According to DFT (r2SCAN), ScTi2B6 (P6/mmm) has an interband imaginary permittivity ε″ at 0.5 eV of 6.5, an interband imaginary permittivity ε″ at 0.75 eV of 7.7, an interband imaginary permittivity ε″ at 1 eV of 11, an interband imaginary permittivity ε″ at 1.25 eV of 17, an interband imaginary permittivity ε″ at 1.5 eV of 19 and an interband imaginary permittivity ε″ at 2 eV of 20. At the r2SCAN+U level, KNi4(PO4)3 (Pnnm) shows a K 3p electron count per atom (filled states) of 6.0, a mean energy of the filled potassium 3p states measured from the valence band edge of -11.70 eV, a Ni 3d electron count per atom (filled states) of 8.2, a mean energy of the filled nickel 3d states measured from the valence band edge of -2.90 eV, a P 3p electron count per atom (filled states) of 1.1 and a mean energy of the filled phosphorus 3p states measured from the valence band edge of -5.79 eV. At the DFT (r2SCAN) level, intermetallic Sc6CoIn2 (P-62m, hexagonal) shows a net magnetization of 0.33 Bohr magnetons per atom. According to r2SCAN+rVV10, ScCu2Bi2O4Te2 (I4/mmm, tetragonal) has a mean imaginary part of the interband dielectric function from 800 to 2500 nm of 3.9. According to DFT (r2SCAN), intermetallic Ir4Zn (I4/m, tetragonal) has a ratio of absorption cross-section to particle volume for a small sphere suspended in water at wavelengths of 400 to 700 nm of 6.7 μm²/μm³ and a ratio of absorption cross-section to particle volume for a small sphere suspended in water at wavelengths of 700 to 1350 nm of 2.1 μm²/μm³. According to DFT (r2SCAN), intermetallic BaSr4In2 (R-3m, rhombohedral) has a wavelength of the reflectance dip of 440 nm and a dip reflectivity R_dip of 37 %. According to r2SCAN+rVV10, CaCuScTe3 (calcium copper scandium telluride) (Pnma, orthorhombic) has a Bader volume averaged over Ca sites of 15.0 Å³, a Bader volume averaged over Cu sites of 15.3 Å³, a Bader volume averaged over Sc sites of 11.8 Å³ and a Bader volume averaged over Te sites of 38.5 Å³. According to DFT (r2SCAN), intermetallic Sc8RuAg2 (C2/m, monoclinic) has a wavelength of the reflectance dip of 400 nm and a dip reflectivity R_dip of 44 %. According to DFT (r2SCAN), SmRu2Ge2 (samarium ruthenium germanide) (I4/mmm, tetragonal) has a bulk modulus K of 141 GPa. At the DFT (r2SCAN) level, MgNb2O4 (magnesium niobium oxide) (Pbcm, orthorhombic) shows a hydrostatic pressure coefficient of the energy gap of 8.7 meV/GPa, a computed band-gap deformation potential dE_g/d ln V of -1.50 eV, a computed direct-gap volume deformation potential aV of -0.80 eV and a bulk modulus B of 173 GPa. According to r2SCAN+rVV10, Rb3Ce2PuTe6 (C2/m) has a CBM effective mass of 26.00 mₑ. According to r2SCAN with spin–orbit coupling, Sr4N2S (Cmcm, orthorhombic) has a valence-band spin splitting of 0.00 meV, a valence-band spin-splitting coefficient α of 0.00 eV Å, a magnitude of the conduction-band spin splitting of 0.00 meV and a spin-splitting coefficient αCB of 0.00 eV Å. At the DFT (r2SCAN) level, intermetallic TiRhPdZn (F-43m, cubic) shows a formation energy from the elements of -0.69 eV/atom. According to DFT (r2SCAN), LaIr2Zn2B (P4/mmm) has a principal EFG component Vzz at the La site of -13.0 ×10²¹ V/m², an asymmetry parameter of the electric field gradient at La of 0.00, a magnitude of e²qQ/h at the La site of 64.9 MHz, a highest La NQR frequency of 13.9 MHz, a principal EFG component Vzz at the Zn site of -5.01 ×10²¹ V/m² and an asymmetry parameter of the electric field gradient at Zn of 0.00. At the r2SCAN+rVV10 level, C4H8N2O6U (C2/c) shows a 46 component of the elastic stiffness tensor in Voigt notation of -2.9 GPa. According to DFT (r2SCAN), Zr3Tc2Au (P4/mmm) has a 4d-projected local density of states at the Fermi level per eV per zirconium atom of 0.70, a 4d-projected local density of states at the Fermi level per eV per technetium atom of 0.40 and a 5d-projected local density of states at the Fermi level per eV per gold atom of 0.21. According to DFT (r2SCAN), intermetallic BaMg4Au2 (P42/mnm, tetragonal) has a bulk modulus K of 50 GPa. According to r2SCAN+rVV10 shifted to the HSE06 gap, PdTcBr6 (C2/m) has a computed optical absorption onset relative to Eg of 0.35 eV, a photon energy hν at the 10 per micron onset of direct absorption of 2.34 eV, a direct contribution to the absorption coefficient at 589 nm of 1.3 per μm and an ideal PCE at 0.5 μm absorber thickness (direct transitions only) of 17.8 %. At the DFT (r2SCAN) level, NiV4S8 (nickel vanadium sulfide) (P63/mmc, hexagonal) shows a max. atomic-sphere spin moment ms of 1.23 Bohr magnetons and an altermagnetic stabilisation energy, min E_other − min EAM of -13 meV per magnetic atom. According to DFT (r2SCAN), intermetallic Ba2Pt4AgGa3 (P-4m2, tetragonal) has a 11 component of the elastic stiffness tensor in Voigt notation of 128 GPa, a 12 component of the elastic stiffness tensor in Voigt notation of 63.1 GPa, a 13 component of the elastic stiffness tensor in Voigt notation of 85.9 GPa, a 33 component of the elastic stiffness tensor in Voigt notation of 133 GPa, a 44 component of the elastic stiffness tensor in Voigt notation of 24.1 GPa and a 66 component of the elastic stiffness tensor in Voigt notation of 4.1 GPa. According to DFT (r2SCAN), Zr8O3N2 (C2/m) has a ratio of absorption cross-section to particle volume for a small sphere suspended in water at wavelengths of 400 to 700 nm of 15 μm²/μm³ and a ratio of absorption cross-section to particle volume for a small sphere suspended in water at wavelengths of 700 to 1350 nm of 5.5 μm²/μm³. According to DFT (r2SCAN), the 121Sb Mössbauer parameters of Cs2Tl3Sb (cesium thallium antimonide) (C2/c, monoclinic) has a δIS (Sb, rel. to InSb) of -0.82 mm/s, a Mössbauer quadrupole coupling of antimony of 7.06 mm/s, a principal EFG component Vzz at the Sb site of -16.1 ×10²¹ V/m² and an asymmetry parameter of the electric field gradient at Sb of 0.82. At the DFT (r2SCAN) level, Cu2AsSe3 (Fdd2) shows a worst-axis ρ0λ of 69.7 ×10⁻¹⁶ Ω m². According to DFT (r2SCAN), intermetallic ScNiPtZn (F-43m, cubic) has a Sc 3d electron count per atom (filled states) of 2.0, an occupied Sc 3d band center relative to the Fermi level of -2.85 eV, a Ni 3d electron count per atom (filled states) of 9.0, an occupied Ni 3d band center relative to the Fermi level of -1.70 eV, a Pt 5d electron count per atom (filled states) of 9.1 and an occupied Pt 5d band center relative to the Fermi level of -3.87 eV. According to DFT (r2SCAN), intermetallic Sc3PdPt2 (P-3m1, trigonal) has a Sc 3d electron count per atom (filled states) of 1.8, an occupied Sc 3d band center relative to the Fermi level of -2.89 eV, a Pd 4d electron count per atom (filled states) of 9.3, an occupied Pd 4d band center relative to the Fermi level of -3.60 eV, a Pt 5d electron count per atom (filled states) of 9.0 and an occupied Pt 5d band center relative to the Fermi level of -3.90 eV. According to DFT (r2SCAN), Y5Ru2 (C2/c) has a formation energy from the elements of -0.32 eV/atom. Experiment gives Y5Ru2 (C2/c) a formation enthalpy of -191 kJ/mol, or -0.283 eV per atom (give or take 0.032, by direct-synthesis calorimetry). According to DFT (r2SCAN), intermetallic Ca4PdPt2Ag (R-3m, rhombohedral) has a Pd 4d electron count per atom (filled states) of 9.7, an occupied Pd 4d band center relative to the Fermi level of -2.79 eV, a Pt 5d electron count per atom (filled states) of 9.5, an occupied Pt 5d band center relative to the Fermi level of -2.85 eV, an Ag 4d electron count per atom (filled states) of 9.9 and an occupied Ag 4d band center relative to the Fermi level of -5.28 eV. At the DFT (r2SCAN) level, intermetallic SrZn3Ga2 (C2/m, monoclinic) shows a width of the energy range where the principal components of Re ε differ in sign of 0.00 eV and a mean imaginary part of the interband dielectric function from 800 to 2500 nm of 36. At the DFT (r2SCAN) level, intermetallic CoRhAl2 (P4/mmm, tetragonal) shows an ωp of 3.95 eV, an rms electron group velocity at EF of 5.67 ×10⁵ m/s, a figure of merit ρ0λ of 19.9 ×10⁻¹⁶ Ω m², a minimum unscreened plasma frequency of 3.38 eV, a largest principal plasma frequency of 4.21 eV and a figure of merit ρλ along the optimal transport axis of 17.1 ×10⁻¹⁶ Ω m². At the r2SCAN+rVV10 level, K2S5 (P212121) shows a bulk modulus K of 18 GPa. According to r2SCAN+rVV10, RbCu2PuBr6 (rubidium copper plutonium bromide) (R-3, rhombohedral) has a CBM effective mass of 32.00 mₑ. According to DFT (r2SCAN), intermetallic Ba2PdAu3Sn4 (P-4m2, tetragonal) has an ωp of 4.55 eV, an rms electron group velocity at EF of 6.62 ×10⁵ m/s, a figure of merit ρ0λ of 16.6 ×10⁻¹⁶ Ω m², a minimum unscreened plasma frequency of 3.26 eV, a largest principal plasma frequency of 5.08 eV and a figure of merit ρλ along the optimal transport axis of 13.1 ×10⁻¹⁶ Ω m².